Simulation summary

Crystal & Symmetry & Case & Method & Result & experiment \\
\hline
C$_{10}$H$_{12}$Br$_{2}$CuN$_{4}$O$_{2}$ & P$\bar{1}$, triclinic & external pressure of 2 GPa & r2SCAN+D3(BJ)-ATM & volume 9.6 Å³/atom & C10H12Br2CuN4O2 (P-1) at ambient pressure: volume 10.84 Å³/atom (123 K, diffraction) \\
HgLiSeH & R$\bar{3}$m, rhombohedral & - & PET-OMat-S (machine-learned potential) & energy of formation -0.29 eV/atom & - \\
ZnBeGe$_{2}$As$_{4}$ & I$\bar{4}$2m, tetragonal & - & HSE06 hybrid DFT & calculated smallest direct gap 0.745 eV & - \\
VMnInBr$_{6}$ & P312, trigonal & - & optB86b-vdW & density of states within about 0.2 eV of the Fermi level 0.630 states/eV per atom; spin polarisation near the Fermi level 99.93 %; largest spin moment on one atom 4.282 μB & - \\
ReCaF$_{6}$ & R$\bar{3}$, rhombohedral & ε = -2.4% along [0001], all other strain components zero & DFT (PBEsol) & net moment 0.38 μB/atom & - \\
GaV$_{4}$S$_{8}$ & F$\bar{4}$3m, cubic & ε$_{biax}$ = -1.5% in the (001) plane & LAK & density of states within about 0.4 eV of the Fermi level 0.643 states/eV per atom & - \\
L12 PtNi3 & Pm-3m & - & optB86b-vdW & net moment 0.57 μB/atom & saturation moment per atom 0.38 μB (Cu3Au type (L1_2), ordered, annealed, ordered; extrapolated to 0 K) \\
Ga$_{2}$Au$_{2}$La$_{3}$ & C2/m, monoclinic & - & optPBE-vdW & density of states within about 0.2 eV of the Fermi level 0.855 states/eV per atom & - \\